DFT results

DFT (PBEsol) gives NbRuSr2O6 (I4/m) (ε_biax = -0.75% in the (001) plane) a strain normal to the (001) plane of 0.539 %.
GFN1-xTB (tight binding) predicts that Ag4FCl3 (P4/mmm) (under biaxial strain of +1% in the (110) plane, other dimensions fixed) has a hole mass (harmonic mean over directions) of 0.999 m_e, an energy relative to the unstrained cell of 1.791 meV/atom and a mean in-plane stress, positive in tension of 1.371 GPa.
DFT (PBEsol) gives rhabdophane-type neodymium phosphate a volume of 15.2 Å³/atom. In experiments on NdPO4 (P21/c), the volume is 12.14 Å³/atom (diffraction).
PET-MAD-S 1.6 (machine-learned potential) gives ZnOsYLu (F-43m) a lowest optical phonon at the zone centre (negative if imaginary) of 97.04 cm⁻¹.
DFT (PBEsol) predicts that MgSrOS (R3m) (at p = 4 GPa) has a mean electron mass of 0.31 m_e.
DFT-LDA gives Sn2Ag3Hf3 (P4mm) a density of states within about 0.2 eV of the Fermi level of 0.327 states/eV per atom.
SevenNet-l3i5+D3(BJ) (machine-learned potential) gives AlInGa2S6 (R3) (+1.5% uniaxial strain along [11-20]) a volume of 19.0 Å³/atom.
GFN1-xTB (tight binding) gives GeSi5 (P3m1) a shear modulus (Hill average) of 44.38 GPa, a Young's modulus (Hill average) of 113.0 GPa, an elastic constant C11 of 149.2 GPa, an elastic constant C12 of 53.87 GPa, an elastic constant C13 of 46.14 GPa and an elastic constant C33 of 156.5 GPa.